Relaxed structures from a DFT study of Au on As's site in As2Se3 (P21/c)

They can include metastable forms and reference structures, such as a clean host or a free molecule. Learned potentials proposed many of the starting structures, and made any amorphous part.

A periodic cell (As47AuSe72, charge +2), relaxed in r2SCAN+rVV10 with forces of up to 0.11 eV/Å left:
120
Lattice="0.1042 9.9959 12.0943 -0.1042 9.9959 -12.0943 -12.9675 9.9959 -0.0064" pbc="T T T"
Se -2.792 12.07 -10.667
Se -6.503 15.864 -10.256
As -4.589 12.895 -9.313
As -11.377 18.004 -9.252
Se -0.275 11.293 -7.995
Se -4.457 11.034 -7.869
Se -12.752 16.99 -7.494
Se -8.464 16.98 -7.524
Se -6.794 13.812 -7.235
Se -1.57 12.379 -6.289
As -6.085 11.782 -6.164
As -10.332 21.753 -6.239
As -2.921 8.137 -5.874
As -11.236 18.099 -5.949
As -7.047 18.207 -5.928
Au -1.388 10.082 -5.347
Se -2.115 16.127 -4.958
Se -2.091 6.13 -4.877
Se -10.64 16.068 -4.864
Se -6.424 16.155 -4.871
Se -8.95 12.899 -4.582
Se -4.657 12.998 -4.616
Se -8.925 22.927 -4.603
Se -0.169 13.267 -4.491
Se -4.393 8.972 -4.157
Se -8.574 19.047 -4.208
Se -4.262 19.042 -4.224
Se -12.64 18.931 -4.034
As -4.967 6.849 -3.171
As -0.559 6.801 -3.165
As -9.091 16.922 -3.191
As -4.826 16.928 -3.214
As -0.557 16.897 -3.248
As -6.06 21.883 -2.954
As -1.653 12.09 -2.891
As -10.287 21.904 -2.861
As -10.344 11.888 -2.85
As -5.991 11.955 -2.85
Se -2.272 4.049 -1.96
Se -10.938 14.03 -1.902
Se -6.584 14.064 -1.85
Se -10.914 24.022 -1.877
Se -2.274 14.157 -1.802
Se -6.318 7.918 -1.455
Se -1.94 7.871 -1.482
Se -10.535 17.925 -1.483
Se -6.217 17.954 -1.479
Se -1.934 17.951 -1.505
Se -4.345 11.174 -1.255
Se -0.167 1.148 -1.16
Se -8.75 11.149 -1.19
Se -0.161 11.168 -1.234
Se -8.717 21.154 -1.161
Se -4.502 21.17 -1.244
As -3.887 3.306 -0.339
As -12.472 13.228 -0.196
As -12.448 23.191 -0.152
As -8.066 23.253 -0.186
As -8.098 13.202 -0.145
As -3.78 13.211 -0.127
As -4.88 6.715 0.124
As -9.124 16.731 0.116
As -4.828 16.723 0.125
As -0.533 16.758 0.119
As -9.2 26.724 0.117
As -0.538 6.687 0.157
Se -4.222 8.77 1.148
Se -12.875 18.76 1.147
Se -8.532 8.776 1.171
Se -8.502 18.78 1.182
Se -4.176 18.778 1.168
Se -12.873 28.802 1.207
Se -6.693 11.956 1.431
Se -2.373 11.974 1.449
Se -11.054 21.947 1.427
Se -11.067 12.059 1.453
Se -6.643 21.912 1.506
Se -10.657 15.909 1.824
Se -6.341 15.882 1.85
Se -2.03 15.881 1.849
Se -10.712 25.88 1.841
Se -2.086 5.861 1.853
As -6.961 7.994 2.839
As -2.664 7.981 2.833
As -11.284 18.022 2.819
As -6.943 17.991 2.857
As -2.649 17.975 2.86
As -8.1 12.982 3.142
As -12.291 13.331 3.101
As -3.787 12.982 3.172
As -12.438 22.972 3.164
As -8.243 22.951 3.215
Se -8.737 10.872 4.147
Se -4.378 10.856 4.145
Se -0.046 10.86 4.167
Se -8.715 20.809 4.193
Se -4.066 6.948 4.55
Se -4.11 16.916 4.523
Se -12.677 16.991 4.541
Se -8.379 16.98 4.554
Se -6.549 13.751 4.825
Se -2.216 13.75 4.847
Se -10.718 13.878 4.839
Se -10.801 23.738 4.803
As -5.907 11.686 5.848
As -1.58 11.687 5.879
As -10.247 21.68 5.908
As -2.67 8.198 6.126
As -11.304 18.22 6.158
As -6.993 18.189 6.175
Se -6.404 16.111 7.211
Se -10.642 16.179 7.217
Se -4.52 12.912 7.458
Se -0.169 12.901 7.484
Se -12.845 19.028 7.867
Se -8.488 19.067 7.894
As -9.093 16.959 8.899
As -1.583 11.891 9.202
Se -6.544 14.033 10.129
Se -10.501 17.961 10.625

A periodic cell (As23AuSe36, charge -2), relaxed in r2SCAN+rVV10:
60
Lattice="0 9.9959 0 0.1042 0 12.0943 12.9675 0 0.0064" pbc="T T T"
As 8.109 6.72 0.115
As 12.39 6.71 0.084
As 3.766 6.758 0.104
Se 0.082 8.773 1.091
Se 4.442 8.815 1.132
Se 8.761 8.782 1.141
Se 1.985 1.959 1.429
Se 6.274 1.951 1.472
Se 10.55 1.96 1.504
Se 2.249 5.921 1.805
Se 6.582 5.888 1.826
Se 10.916 5.88 1.837
As 6.007 8.026 2.806
As 10.321 8.006 2.829
As 1.643 8.08 2.804
As 0.428 2.781 3.181
As 4.838 2.962 3.188
As 9.278 3.057 3.344
Se 12.934 0.579 4.011
Se 8.526 0.849 4.236
Se 4.279 0.86 4.214
Se 0.274 6.995 4.517
Se 4.594 7.032 4.535
Se 8.915 7.012 4.547
Se 2.062 3.742 4.766
Se 10.815 3.69 4.9
Se 6.379 3.779 4.865
As 7.082 1.723 5.912
As 2.709 1.769 5.913
As 6.025 8.22 6.143
As 10.328 8.245 6.134
As 1.603 8.294 6.126
Au 12.65 1.662 6.182
Se 2.293 6.233 7.155
Se 6.668 6.164 7.197
Se 10.987 6.157 7.155
Se 8.554 2.935 7.485
Se 4.093 3.052 7.511
Se 13.033 9.1 7.846
Se 12.926 3.353 7.916
Se 4.506 9.071 7.856
Se 8.814 9.059 7.874
As 3.863 6.965 8.841
As 8.249 6.932 8.866
As 12.515 6.923 8.86
As 7.105 1.998 9.204
As 2.671 2.09 9.251
As 11.413 2.175 9.283
Se 6.495 4.086 10.242
Se 2.307 4.167 10.409
Se 10.707 4.181 10.424
Se 6.83 7.938 10.581
Se 2.478 7.985 10.57
Se 11.12 7.971 10.576
Se 4.314 1.177 10.842
Se 8.639 1.179 10.893
Se 12.959 1.248 10.932
As 0.7 3.244 12.023
As 4.978 3.176 11.957
As 9.217 3.184 12.075

A periodic cell (As47AuSe72, charge -2), relaxed in r2SCAN+rVV10:
120
Lattice="0.1042 9.9959 12.0943 -0.1042 9.9959 -12.0943 -12.9675 9.9959 -0.0064" pbc="T T T"
Se -2.462 11.979 -10.641
Se -6.469 15.929 -10.222
As -11.416 18.095 -9.257
As -3.747 13.068 -8.788
Se -0.139 10.622 -8.149
Se -4.472 10.865 -7.876
Se -12.796 17.038 -7.527
Se -8.474 17.06 -7.511
Se -2.205 13.73 -7.247
Se -6.618 13.785 -7.199
As -5.909 11.719 -6.178
As -10.367 21.765 -6.178
Au -0.436 11.707 -5.977
As -2.713 8.283 -5.914
As -11.464 18.345 -5.928
As -7.066 18.277 -5.912
Se -6.419 16.218 -4.873
Se -2.078 16.159 -4.919
Se -10.792 16.29 -4.878
Se -2.077 6.223 -4.846
Se -8.888 13.027 -4.592
Se -4.48 12.965 -4.602
Se -9.018 23.043 -4.542
Se -4.253 9.107 -4.195
Se -0.049 9.175 -4.232
Se -0.14 13.305 -4.163
Se -8.577 19.134 -4.192
Se -4.238 19.094 -4.184
As -4.814 6.986 -3.189
As -0.519 7.015 -3.17
As -0.531 16.944 -3.229
As -9.196 17.019 -3.213
As -4.834 16.972 -3.205
As -10.294 12.011 -2.873
As -5.947 12.028 -2.895
As -1.649 12.139 -2.774
As -6.056 22.009 -2.809
As -10.447 22.088 -2.798
Se -10.89 14.124 -1.889
Se -6.552 14.121 -1.852
Se -2.305 4.112 -1.815
Se -2.339 14.175 -1.67
Se -10.831 24.169 -1.643
Se -6.232 7.983 -1.462
Se -1.938 8.026 -1.452
Se -10.57 18.016 -1.46
Se -6.229 17.98 -1.472
Se -1.92 17.97 -1.494
Se -0.083 1.227 -1.224
Se -8.71 11.212 -1.228
Se -4.444 11.211 -1.173
Se -8.808 21.212 -1.174
Se -4.47 21.202 -1.167
Se -0.132 11.247 -1.061
As -12.394 13.262 -0.155
As -3.783 3.225 -0.061
As -8.088 13.25 -0.146
As -8.132 23.214 -0.07
As -3.868 13.239 -0.04
As -12.407 23.257 -0.009
As -0.556 6.777 0.139
As -0.529 16.717 0.1
As -9.163 16.771 0.124
As -4.829 16.754 0.129
As -9.183 26.757 0.143
As -4.846 6.759 0.15
Se -12.884 28.781 1.129
Se -8.537 8.83 1.177
Se -4.187 8.817 1.185
Se -12.817 18.814 1.186
Se -8.488 18.817 1.177
Se -4.187 18.806 1.181
Se -10.977 12.033 1.364
Se -6.721 12.008 1.467
Se -2.445 12.007 1.54
Se -6.693 21.991 1.511
Se -11.016 21.994 1.567
Se -10.666 15.909 1.839
Se -6.354 15.904 1.84
Se -2.045 15.899 1.838
Se -2.009 5.919 1.887
Se -10.704 25.931 1.852
As -6.963 8.061 2.849
As -6.917 18.025 2.847
As -2.605 18.023 2.849
As -2.632 8.037 2.872
As -11.258 18.019 2.851
As -12.533 12.833 3.146
As -8.155 13.008 3.201
As -8.074 23.018 3.231
As -3.845 13.027 3.251
As -12.438 23.017 3.254
Se -8.666 10.895 4.215
Se -8.709 20.908 4.225
Se -4.434 10.923 4.265
Se -0.078 10.913 4.261
Se -4.069 7.066 4.583
Se -12.668 17.013 4.571
Se -8.328 17.022 4.576
Se -3.999 17.006 4.585
Se -10.89 13.75 4.759
Se -6.596 13.829 4.882
Se -2.26 13.818 4.902
Se -10.879 23.818 4.914
As -10.195 21.771 5.946
As -5.961 11.794 5.965
As -1.602 11.775 5.96
As -2.64 8.246 6.174
As -11.279 18.248 6.169
As -6.926 18.245 6.181
Se -10.61 16.19 7.199
Se -6.284 16.192 7.237
Se -0.2 13.013 7.534
Se -4.545 13.017 7.554
Se -12.798 19.077 7.887
Se -8.454 19.088 7.893
As -9.056 16.972 8.888
As -1.599 12.007 9.266
Se -6.524 14.116 10.306
Se -10.461 17.989 10.612

A periodic cell (As47AuSe72, charge -2), relaxed in r2SCAN+rVV10:
120
Lattice="0.1042 9.9959 12.0943 -0.1042 9.9959 -12.0943 -12.9675 9.9959 -0.0064" pbc="T T T"
Se -2.475 12.005 -10.665
Se -6.443 15.944 -10.241
As -11.393 18.112 -9.283
As -3.759 13.089 -8.812
Se -0.149 10.651 -8.172
Se -4.468 10.888 -7.894
Se -12.774 17.059 -7.552
Se -8.453 17.08 -7.535
Se -2.215 13.766 -7.275
Se -6.624 13.804 -7.215
As -5.908 11.738 -6.197
As -10.407 21.78 -6.199
Au -0.487 11.757 -6.017
As -11.445 18.372 -5.953
As -2.68 8.303 -5.935
As -7.045 18.296 -5.935
Se -2.04 6.241 -4.873
Se -6.395 16.236 -4.898
Se -2.051 16.174 -4.944
Se -10.773 16.315 -4.904
Se -8.892 13.043 -4.614
Se -4.488 12.986 -4.613
Se -9.062 23.052 -4.553
Se -12.997 19.195 -4.262
Se -4.217 9.122 -4.211
Se -0.168 13.314 -4.172
Se -4.214 19.11 -4.203
Se -8.555 19.153 -4.215
As -0.503 16.953 -3.253
As -4.779 6.997 -3.214
As -0.487 7.038 -3.193
As -9.174 17.038 -3.238
As -4.809 16.987 -3.228
As -10.299 12.028 -2.896
As -5.963 12.047 -2.912
As -1.677 12.148 -2.781
As -6.092 22.021 -2.821
As -10.493 22.098 -2.809
Se -10.897 14.143 -1.919
Se -6.565 14.141 -1.867
Se -2.325 4.126 -1.843
Se -2.363 14.186 -1.68
Se -10.869 24.182 -1.656
Se -6.202 7.99 -1.488
Se -1.913 8.04 -1.474
Se -10.543 18.031 -1.481
Se -6.205 17.993 -1.494
Se -1.892 17.98 -1.519
Se -0.093 1.247 -1.241
Se -8.721 11.229 -1.245
Se -4.472 11.223 -1.182
Se -8.847 21.228 -1.184
Se -4.502 21.222 -1.179
Se -0.167 11.258 -1.062
As -12.399 13.286 -0.183
As -8.103 13.269 -0.164
As -3.801 3.248 -0.087
As -3.895 13.253 -0.05
As -8.164 23.234 -0.087
As -12.437 23.27 -0.015
As -4.819 6.769 0.13
As -0.528 6.795 0.119
As -0.505 16.727 0.079
As -9.13 16.793 0.106
As -4.802 16.769 0.109
As -9.158 26.767 0.122
Se -12.858 28.795 1.1
Se -8.509 8.842 1.15
Se -4.163 8.831 1.161
Se -12.788 18.832 1.165
Se -8.452 18.842 1.153
Se -4.153 18.823 1.155
Se -10.984 12.055 1.34
Se -6.745 12.028 1.458
Se -2.478 12.024 1.538
Se -6.714 22.017 1.49
Se -11.04 22.012 1.561
Se -10.63 15.932 1.824
Se -6.322 15.926 1.825
Se -2.018 15.911 1.821
Se -10.678 25.949 1.835
Se -1.98 5.938 1.868
As -6.937 8.077 2.827
As -11.226 18.044 2.83
As -2.573 18.039 2.825
As -6.883 18.05 2.825
As -2.609 8.056 2.851
As -12.543 12.857 3.116
As -8.193 13.025 3.186
As -3.88 13.045 3.246
As -12.463 23.033 3.248
As -8.086 23.043 3.217
Se -8.699 10.91 4.197
Se -0.104 10.928 4.249
Se -8.717 20.929 4.205
Se -4.474 10.94 4.254
Se -12.636 17.037 4.549
Se -4.046 7.087 4.562
Se -3.97 17.028 4.562
Se -8.295 17.05 4.554
Se -10.912 13.774 4.743
Se -6.64 13.847 4.874
Se -2.293 13.829 4.9
Se -10.902 23.831 4.907
As -1.629 11.783 5.949
As -10.2 21.784 5.929
As -6.003 11.809 5.952
As -2.617 8.263 6.155
As -11.248 18.267 6.151
As -6.89 18.265 6.163
Se -10.577 16.204 7.172
Se -6.245 16.207 7.208
Se -4.582 13.026 7.542
Se -0.22 13.019 7.518
Se -12.768 19.089 7.868
Se -8.417 19.1 7.878
As -9.023 16.98 8.864
As -1.617 12.017 9.25
Se -6.56 14.131 10.284
Se -10.431 17.996 10.585

A periodic cell (As47AuSe72, charge -2), relaxed in r2SCAN+rVV10:
120
Lattice="0.1042 9.9959 12.0943 -0.1042 9.9959 -12.0943 -12.9675 9.9959 -0.0064" pbc="T T T"
Se -2.469 11.992 -10.642
Se -6.466 15.939 -10.21
As -11.514 18.256 -9.212
As -4.094 12.929 -9.025
Se -4.453 10.824 -7.855
Se -12.952 20.66 -7.892
Se -2.878 14.175 -7.482
Se -12.817 17.089 -7.498
Se -8.493 17.083 -7.509
Se -6.636 13.743 -7.283
Au -1.26 12.892 -6.274
As -5.954 11.715 -6.184
As -10.329 21.743 -6.191
As -2.734 8.289 -5.918
As -11.433 18.333 -5.905
As -7.086 18.295 -5.905
Se -10.808 16.248 -4.865
Se -6.423 16.221 -4.9
Se -2.129 16.204 -4.927
Se -2.092 6.238 -4.846
Se -8.887 13.013 -4.595
Se -4.544 12.986 -4.633
Se -8.907 22.973 -4.582
Se -12.822 23.104 -4.317
Se -4.279 9.1 -4.196
Se -8.59 19.108 -4.16
Se -12.952 19.166 -4.187
Se -4.243 19.112 -4.144
As -4.842 6.98 -3.191
As -0.526 7.048 -3.178
As -0.546 16.933 -3.238
As -9.199 16.973 -3.211
As -4.842 16.963 -3.218
As -10.296 12.022 -2.853
As -5.921 11.996 -2.885
As -1.462 12.07 -2.917
As -6.01 22.003 -2.85
As -10.313 21.98 -2.845
Se -2.286 4.125 -1.851
Se -10.884 14.138 -1.866
Se -6.547 14.101 -1.879
Se -2.18 14.14 -1.828
Se -10.742 24.09 -1.737
Se -6.249 7.98 -1.456
Se -1.948 8.05 -1.457
Se -6.245 17.946 -1.467
Se -1.922 17.963 -1.49
Se -10.562 17.975 -1.446
Se -0.065 1.251 -1.217
Se -8.714 11.209 -1.22
Se -4.33 11.229 -1.232
Se -8.68 21.15 -1.212
Se -4.409 21.196 -1.221
Se -0.038 11.223 -1.12
As -8.056 13.246 -0.153
As -3.728 13.283 -0.164
As -3.757 3.226 -0.116
As -12.387 13.279 -0.117
As -8.129 23.18 -0.107
As -12.344 23.261 -0.089
As -0.57 6.792 0.129
As -9.174 16.709 0.135
As -4.83 16.729 0.128
As -0.495 16.767 0.127
As -4.853 6.765 0.15
As -9.265 26.737 0.183
Se -8.584 8.827 1.169
Se -4.21 8.841 1.159
Se -12.786 18.821 1.171
Se -8.521 18.765 1.184
Se -4.221 18.791 1.185
Se -0.043 18.872 1.199
Se -10.976 12.033 1.39
Se -6.667 12.02 1.444
Se -2.359 12.062 1.472
Se -6.779 21.871 1.482
Se -10.989 21.987 1.517
Se -2.028 15.909 1.848
Se -2.008 5.96 1.893
Se -10.684 15.861 1.856
Se -6.344 15.877 1.852
Se -10.79 26.005 1.894
As -7.003 8.08 2.828
As -2.62 8.119 2.835
As -11.257 17.987 2.845
As -2.622 18.028 2.848
As -6.939 17.993 2.85
As -8.12 13.002 3.181
As -3.769 13.096 3.182
As -8.138 22.941 3.185
As -12.396 23.035 3.205
As -12.45 12.774 3.258
Se -8.651 10.883 4.192
Se -0.055 10.936 4.218
Se -4.349 10.979 4.178
Se -8.762 20.857 4.23
Se -4.124 7.312 4.573
Se -12.687 17.009 4.574
Se -8.347 16.985 4.582
Se -4.016 17.006 4.596
Se -10.759 13.757 4.77
Se -6.543 13.832 4.84
Se -2.181 13.863 4.85
Se -10.827 23.827 4.868
As -5.885 11.793 5.903
As -1.568 11.814 5.924
As -10.224 21.778 5.952
As -2.634 8.333 6.196
As -11.287 18.244 6.165
As -6.959 18.228 6.184
Se -10.637 16.188 7.215
Se -6.331 16.181 7.255
Se -4.503 13.032 7.513
Se -0.167 13.048 7.51
Se -12.781 19.075 7.903
Se -8.471 19.086 7.907
As -9.086 16.973 8.904
As -1.555 12.021 9.239
Se -6.489 14.099 10.288
Se -10.509 17.977 10.623

A periodic cell (As47AuSe72, charge -1, atomic moments summing to 0.7 μB), relaxed in r2SCAN+rVV10:
120
Lattice="0.1042 9.9959 12.0943 -0.1042 9.9959 -12.0943 -12.9675 9.9959 -0.0064" pbc="T T T"
Se -2.477 12.009 -10.618
Se -6.452 15.902 -10.232
As -11.408 18.059 -9.257
As -3.816 13.007 -8.813
Se -0.234 10.741 -8.133
Se -4.458 10.873 -7.846
Se -12.799 17.034 -7.519
Se -8.464 17.026 -7.51
Se -6.639 13.78 -7.21
Se -2.325 13.791 -7.183
As -5.955 11.733 -6.156
As -10.369 21.773 -6.16
Au -0.756 12.015 -6.107
As -2.719 8.305 -5.913
As -11.434 18.328 -5.94
As -7.059 18.254 -5.917
Se -2.079 6.246 -4.852
Se -6.427 16.199 -4.859
Se -2.073 16.16 -4.884
Se -10.788 16.274 -4.873
Se -8.907 13.002 -4.587
Se -4.564 12.982 -4.573
Se -9.005 23.021 -4.544
Se -4.249 9.119 -4.185
Se -0.219 13.37 -4.164
Se -8.564 19.124 -4.197
Se -4.233 19.081 -4.193
Se -12.943 19.182 -4.218
As -4.822 6.993 -3.198
As -0.514 7.055 -3.191
As -9.186 17.011 -3.214
As -4.835 16.967 -3.2
As -0.506 16.957 -3.214
As -10.319 12.008 -2.86
As -6 12.006 -2.853
As -1.71 12.156 -2.763
As -6.054 22.005 -2.801
As -10.426 22.055 -2.795
Se -10.906 14.134 -1.892
Se -2.312 4.131 -1.818
Se -6.589 14.111 -1.831
Se -2.405 14.183 -1.659
Se -10.866 24.152 -1.687
Se -6.236 7.983 -1.463
Se -1.933 8.037 -1.456
Se -10.565 18.009 -1.461
Se -6.232 17.977 -1.465
Se -1.914 17.978 -1.485
Se -0.108 1.239 -1.198
Se -8.741 11.211 -1.204
Se -4.455 11.197 -1.166
Se -8.809 21.197 -1.169
Se -4.457 21.209 -1.162
Se -0.164 11.261 -1.095
As -12.394 13.278 -0.154
As -3.798 3.25 -0.077
As -8.114 13.251 -0.119
As -8.153 23.222 -0.079
As -3.912 13.23 -0.017
As -12.435 23.268 -0.024
As -4.841 6.751 0.135
As -0.537 6.778 0.121
As -0.537 16.719 0.11
As -9.165 16.758 0.122
As -4.832 16.75 0.136
As -9.173 26.745 0.137
Se -8.526 8.81 1.183
Se -4.204 8.805 1.194
Se -12.837 18.814 1.184
Se -8.512 18.803 1.187
Se -4.207 18.806 1.192
Se -12.885 28.779 1.151
Se -10.967 12.021 1.359
Se -6.756 11.991 1.492
Se -2.465 12.003 1.538
Se -11.056 21.993 1.545
Se -6.714 21.991 1.497
Se -10.674 15.905 1.841
Se -2.007 5.91 1.854
Se -6.349 15.894 1.854
Se -2.042 15.897 1.854
Se -10.684 25.917 1.864
As -6.95 8.024 2.849
As -11.265 18.019 2.845
As -6.936 18.011 2.849
As -2.609 18.025 2.844
As -2.623 8.018 2.854
As -12.451 12.88 3.106
As -8.168 13.009 3.219
As -8.107 23.002 3.227
As -3.858 13.011 3.264
As -12.467 23.012 3.255
Se -8.722 10.896 4.235
Se -8.732 20.887 4.215
Se -4.45 10.901 4.266
Se -0.106 10.902 4.25
Se -4.033 7.011 4.58
Se -12.671 17.01 4.571
Se -8.343 17.01 4.583
Se -4.006 17.034 4.594
Se -10.87 13.767 4.779
Se -6.595 13.813 4.887
Se -2.265 13.814 4.906
Se -10.883 23.805 4.902
As -10.218 21.754 5.942
As -5.965 11.773 5.973
As -1.614 11.769 5.967
As -2.629 8.233 6.171
As -6.945 18.249 6.176
As -11.283 18.253 6.165
Se -10.63 16.198 7.211
Se -6.299 16.2 7.237
Se -0.208 13.012 7.54
Se -4.557 13.016 7.553
Se -12.79 19.088 7.892
Se -8.457 19.092 7.903
As -9.057 16.973 8.888
As -1.614 12.014 9.273
Se -6.55 14.117 10.292
Se -10.458 17.983 10.623

A periodic cell (As23AuSe36, charge -1, atomic moments summing to 0.7 μB), relaxed in r2SCAN+rVV10 with forces of up to 0.11 eV/Å left:
60
Lattice="0 9.9959 0 0.1042 0 12.0943 12.9675 0 0.0064" pbc="T T T"
As 3.747 6.722 0.145
As 12.438 6.753 0.113
As 8.165 6.793 0.157
Se 0.089 8.823 1.144
Se 4.424 8.792 1.15
Se 8.801 8.866 1.177
Se 1.983 2.023 1.404
Se 10.624 2.135 1.448
Se 6.219 1.959 1.46
Se 2.216 5.924 1.842
Se 6.634 5.929 1.859
Se 10.944 5.948 1.858
As 5.991 8.045 2.83
As 1.64 8.096 2.847
As 10.396 8.105 2.836
As 9.105 3.136 3.124
As 0.5 2.744 3.242
As 4.853 2.954 3.215
Se 0.136 0.596 4.186
Se 4.264 0.847 4.208
Se 9.12 1.062 4.443
Se 0.28 6.991 4.559
Se 4.627 6.998 4.564
Se 8.923 7.197 4.559
Se 2.08 3.728 4.829
Se 6.499 3.722 4.84
Se 10.384 4.194 4.803
Au 11.38 1.991 5.645
As 2.715 1.71 5.908
As 7.209 1.716 5.93
As 1.678 8.231 6.151
As 6.025 8.218 6.175
As 10.417 8.236 6.202
Se 11.036 6.132 7.209
Se 2.353 6.167 7.195
Se 6.698 6.164 7.211
Se 4.172 2.951 7.482
Se 12.806 3.012 7.51
Se 8.491 2.952 7.569
Se 8.882 9.044 7.923
Se 0.174 9.05 7.881
Se 4.513 9.054 7.895
As 3.899 6.937 8.886
As 8.258 6.926 8.9
As 12.587 6.924 8.896
As 2.734 1.993 9.202
As 11.434 2.001 9.154
As 7.025 1.96 9.271
Se 2.231 4.115 10.231
Se 10.777 4.099 10.206
Se 6.444 4.083 10.253
Se 2.49 7.96 10.599
Se 6.852 7.954 10.617
Se 11.16 7.97 10.583
Se 4.301 1.168 10.878
Se 8.605 1.207 10.936
Se 12.99 1.215 10.876
As 0.684 3.255 11.927
As 9.293 3.279 11.931
As 4.921 3.204 11.966

A periodic cell (As23AuSe36, charge -1, atomic moments summing to 0.7 μB), relaxed in r2SCAN+rVV10 with forces of up to 0.15 eV/Å left:
60
Lattice="0 9.9959 0 0.1042 0 12.0943 12.9675 0 0.0064" pbc="T T T"
As 3.744 6.691 0.133
As 12.402 6.743 0.116
As 8.156 6.786 0.15
Se 0.107 8.807 1.125
Se 4.408 8.761 1.139
Se 8.77 8.871 1.16
Se 6.189 1.924 1.444
Se 1.941 2.002 1.383
Se 10.569 2.176 1.46
Se 2.207 5.9 1.836
Se 6.631 5.922 1.858
Se 10.91 5.966 1.873
As 5.98 8.034 2.826
As 1.639 8.053 2.836
As 10.374 8.138 2.824
As 9.017 3.166 3.123
As 0.483 2.756 3.235
As 4.8 2.916 3.187
Se 0.096 0.615 4.201
Se 4.215 0.817 4.201
Se 8.972 1.049 4.353
Se 0.256 6.986 4.553
Se 4.614 6.985 4.558
Se 8.905 7.256 4.559
Se 2.082 3.732 4.809
Se 6.412 3.698 4.834
Se 10.266 4.214 4.84
Au 11.412 2.08 5.533
As 2.677 1.707 5.901
As 7.15 1.689 5.911
As 1.669 8.219 6.143
As 6.006 8.211 6.172
As 10.395 8.28 6.211
Se 2.33 6.153 7.186
Se 6.694 6.156 7.196
Se 11.032 6.161 7.188
Se 4.144 2.937 7.476
Se 8.45 2.933 7.543
Se 12.784 3.066 7.512
Se 4.492 9.031 7.895
Se 0.185 9.055 7.882
Se 8.851 9.053 7.934
As 3.886 6.909 8.875
As 8.248 6.917 8.892
As 12.571 6.932 8.89
As 11.4 2.032 9.125
As 2.7 1.978 9.19
As 7.002 1.937 9.255
Se 2.201 4.097 10.226
Se 6.404 4.058 10.232
Se 10.734 4.118 10.192
Se 2.479 7.924 10.594
Se 6.831 7.932 10.606
Se 11.143 7.971 10.581
Se 4.258 1.137 10.864
Se 8.595 1.205 10.919
Se 12.929 1.212 10.857
As 0.642 3.244 11.913
As 4.892 3.171 11.948
As 9.247 3.289 11.913

A periodic cell (As23AuSe36, charge +1, atomic moments summing to 0.7 μB), relaxed in r2SCAN+rVV10 with forces of up to 0.30 eV/Å left:
60
Lattice="0 9.9959 0 0.1042 0 12.0943 12.9675 0 0.0064" pbc="T T T"
As 12.457 6.741 0.122
As 3.798 6.799 0.138
As 8.184 6.81 0.158
Se 0.053 8.796 1.203
Se 4.458 8.838 1.195
Se 8.859 8.863 1.193
Se 1.914 2.005 1.425
Se 6.244 2.137 1.502
Se 10.488 2.14 1.541
Se 2.264 5.907 1.803
Se 6.641 5.96 1.848
Se 10.966 5.891 1.852
As 1.681 8.031 2.833
As 6.044 8.068 2.847
As 10.399 8.039 2.876
As 4.777 3.087 3.228
As 0.452 2.804 3.303
As 9.237 3.247 3.36
Se 8.358 0.988 4.08
Se 0.272 0.584 4.235
Se 4.242 0.931 4.182
Au 10.78 0.589 4.492
Se 0.317 6.978 4.568
Se 8.985 6.977 4.565
Se 4.653 7.055 4.57
Se 2.005 3.757 4.899
Se 6.334 3.847 4.923
Se 10.839 3.245 5.097
As 2.74 1.736 5.941
As 6.971 1.794 5.986
As 1.706 8.244 6.155
As 6.079 8.238 6.175
As 10.397 8.171 6.166
Se 11.047 6.101 7.222
Se 2.45 6.217 7.207
Se 6.718 6.205 7.251
Se 8.482 2.922 7.505
Se 4.16 2.942 7.556
Se 0.142 9.066 7.826
Se 4.583 9.112 7.907
Se 8.906 9.078 7.873
Se 0.368 3.558 8.221
As 3.963 7.014 8.916
As 8.3 6.99 8.915
As 12.592 6.959 8.891
As 2.884 1.727 9.231
As 7.091 1.958 9.255
As 11.492 2.241 9.252
Se 1.881 3.872 10.046
Se 6.524 4.11 10.205
Se 10.755 4.238 10.384
Se 2.521 8.026 10.608
Se 6.9 8.018 10.63
Se 11.158 7.952 10.594
Se 12.755 1.101 10.942
Se 8.753 1.236 10.87
Se 4.387 1.201 10.99
As 5.016 3.321 11.933
As 9.191 3.306 11.99
As 0.433 3.083 12.08

A periodic cell (As23AuSe36, charge +2), relaxed in HSE06 with forces of up to 0.18 eV/Å left:
60
Lattice="0 9.9959 0 0.1042 0 12.0943 12.9675 0 0.0064" pbc="T T T"
As 9.083 3.25 0.039
As 8.034 6.754 0.147
As 12.376 6.838 0.14
As 3.781 6.856 0.128
Se 8.688 8.807 1.155
Se 0.009 8.886 1.194
Se 4.423 8.884 1.171
Se 2.045 2.224 1.301
Se 6.265 2.103 1.408
Se 10.534 1.981 1.617
Se 6.494 5.965 1.843
Se 10.874 5.965 1.831
Se 2.233 6.053 1.814
As 10.217 8.036 2.839
As 5.954 8.075 2.845
As 1.646 8.15 2.802
As 0.777 3.395 2.997
As 4.866 3.111 3.128
As 9.449 2.735 3.627
Se 12.957 1.305 3.849
Se 4.217 1.003 4.088
Se 8.301 0.743 4.162
Se 8.825 6.947 4.511
Se 4.534 7.083 4.548
Se 0.298 7.16 4.564
Se 6.417 3.798 4.819
Se 2.268 4.006 4.761
Se 11.414 2.394 5.233
As 2.708 1.886 5.758
As 6.917 1.732 5.897
As 1.747 8.272 6.14
As 5.969 8.226 6.15
As 10.082 8.216 6.153
Au 11.642 0.341 6.601
Se 6.536 6.173 7.212
Se 10.927 6.231 7.167
Se 2.363 6.264 7.228
Se 4.122 2.944 7.444
Se 8.446 2.906 7.394
Se 8.621 9.01 7.892
Se 4.504 9.101 7.888
Se 0.275 9.093 7.972
Se 0.243 3.586 8.212
As 8.093 6.904 8.901
As 3.912 7.025 8.915
As 12.415 6.968 8.883
As 2.861 1.774 9.119
As 7.209 1.956 9.239
As 11.413 2.28 9.33
Se 1.823 3.89 9.915
Se 6.66 4.079 10.213
Se 10.76 4.239 10.561
Se 6.757 7.944 10.63
Se 2.495 8.031 10.605
Se 11.061 7.991 10.602
Se 8.849 1.239 10.871
Se 4.372 1.278 10.881
Se 12.76 1.15 10.957
As 5.081 3.345 11.876
As 0.467 3.17 11.952
